Computed values

| Crystal | Space group | Case | Functional | Calculated bandgap [eV] | measured |
|---|---|---|---|---|---|
| hexagonal caesium cadmium bromide | - | - | r2SCAN+rVV10 | 3.5 | optical gap = 4.1 eV (experimental value quoted from earlier work) |
| BrF$_{3}$Sn$_{2}$ | P$\bar{3}$m1, no. 164 | - | hybrid DFT (HSE06) | 3.3 | - |
| La$_{2}$O$_{5}$Os | I4/m, no. 87 | - | DFT (PBE) | 0.3 | - |
| Co$_{4}$O$_{9}$U$_{2}$ | P3c1, no. 158 | - | r2SCAN+U | 1.6 | - |
| TaI4 | C2/m | - | hybrid DFT (HSE06) | 1.2 | - |
| SrBr$_{2}$ (strontium dibromide) | P$\bar{3}$m1, no. 164 | - | DFT (PBE) | 4.6 | - |
| As$_{2}$Au$_{3}$NaTl$_{2}$ | R3m, no. 160 | - | hybrid DFT (HSE06) | 0.3 | - |
| AuRbTe$_{2}$ | P4/mbm, no. 127 | - | hybrid DFT (HSE06) | 1.3 | - |
| Al$_{2}$BaTe$_{4}$ | I422, no. 97 | - | hybrid DFT (HSE06) | 2.3 | - |
| AgF$_{6}$GaTl$_{2}$ | C2/m, no. 12 | - | DFT (r2SCAN) | 3.3 | - |
| F$_{6}$NP$_{3}$ | P6$_{3}$/m, no. 176 | - | r2SCAN+D4 | 5.2 | - |
| H$_{6}$Rb$_{2}$Si | Fm$\bar{3}$m, no. 225 | start: HSE06 | GW (G₀W₀@HSE06) | 5.1 | - |
| LiBeF$_{3}$ (lithium trifluoroberyllate) | Pnma, no. 62 | - | r2SCAN0 | 13.6 | - |
| cubic strontium zirconium oxide | Pm$\bar{3}$m, no. 221 | - | hybrid DFT (HSE06) | 4.9 | - |
| Ac$_{2}$IK$_{3}$Te$_{4}$ | Cm, no. 8 | - | r2SCAN+rVV10 | 2.3 | - |
| Ni$_{5}$PdTi$_{2}$ | Cmcm, no. 63 | - | DFT (PBE) | 0.0 | - |
| Ba$_{2}$Pb | Pnma, no. 62 | - | hybrid DFT (HSE06) | 0.4 | - |
| CuHS | P2$_{1}$2$_{1}$2$_{1}$, no. 19 | - | HSEsol | 2.9 | - |
| SrPtAl | Pnma | - | DFT (r2SCAN) | 0.0 | - |
| RbCdIn2P3 | P42/mmc | - | an optimally tuned hybrid with spin-orbit coupling | 0.8 | - |
| CaFe$_{2}$P$_{2}$ | I4/mmm, no. 139 | no spin | DFT (r2SCAN) | 0.0 | - |
| ordered Ba$_{0.5}$Sr$_{0.5}$PbO$_{3}$ | P2$_{1}$/m, no. 11 | - | DFT (r2SCAN) | 0.8 | - |
| B$_{2}$GdIr$_{2}$ | I4/mmm, no. 139 | - | DFT (r2SCAN) | 0.0 | - |
| CsO$_{2}$Tl | Pbca, no. 61 | - | DFT (r2SCAN) | 1.2 | - |